phonons alone in r2SCAN, at 300 K run on rock-salt thorium monophosphide finished: 300 K mean free path of conduction electrons = 8.6 nm
r2SCAN run on Ac2Hf3O9 (Pmma, No. 51) finished: formation energy per atom = -3.8 eV atom⁻¹
PBEsol run on NaLaS2 (sodium lanthanum disulfide) (Fd-3m, No. 227) finished: mean linear thermal expansion coefficient at room temperature (full QHA, PBEsol) = 20.5 ×10⁻⁶ K⁻¹, PBEsol share of the thermal expansion from γ > 0 modes offset by γ < 0 modes at room temperature = 1 %
r2SCAN run on SrAcAlO4 (Cmcm, No. 63) finished: calculated density = 7.24 g/cm3, decomposition energy (negative if stable) = 10 meV/atom, cohesive energy = 6.31 eV atom⁻¹
PBE run on Li2YbIn (Fm-3m, No. 225) finished: magnetic moment = 0.0 Bohr magnetons per atom
PBEsol, from the optical spectrum run on Mg6AuGa2 (P-62m, No. 189), wavelength: 300, thickness: 10 finished: Drude plasma frequency = 5.29 eV
r2SCAN run on LiZnAs (lithium zinc arsenide) (P4/nmm, No. 129) finished: ion-clamped dielectric constant = 10.20, frequency of the lowest-lying optic mode at the zone centre = 82 cm⁻¹, wavenumber of the highest vibrational mode at the Brillouin zone center with TO–LO splitting = 360 cm⁻¹, lowest polar phonon frequency = 127 cm⁻¹, birefringence in the static limit = 1.88
r2SCAN run on RbCu3Br4 (I222) finished: electronic part of the relative permittivity at the r²SCAN level = 3.83
HSE06 run on NaVO3 (sodium vanadium trioxide) (Pc, No. 7) finished: calculated electronic band gap = 2.8 eV [experimental value: NaVO3 (C2/c): band gap = 3.1 eV (powder, 295 K, diffuse reflectance)]
the Bethe-Salpeter equation (on r2SCAN's bands) run on WO2Cl2 (Fmm2) finished: BSE binding energy of the lowest singlet exciton = 0.956 eV, E(first bright exciton) − E(S1) = 268 meV, total oscillator strength per unit volume of the lowest-energy bright exciton = 0.17 per nm³, oscillator strength f of the lowest-energy bright exciton, maximized over light polarization = 0.5 per nm³, ΔEST = 340.9 meV
G₀W₀@r2SCAN, before the exciton run on beta-niobium(V) oxynitride finished: calculated G₀W₀ quasiparticle gap (excitonic effects neglected) = 2.48 eV
r2SCAN run on K2Lu2SnO6 (Cmcm) finished: low-frequency dielectric constant = 10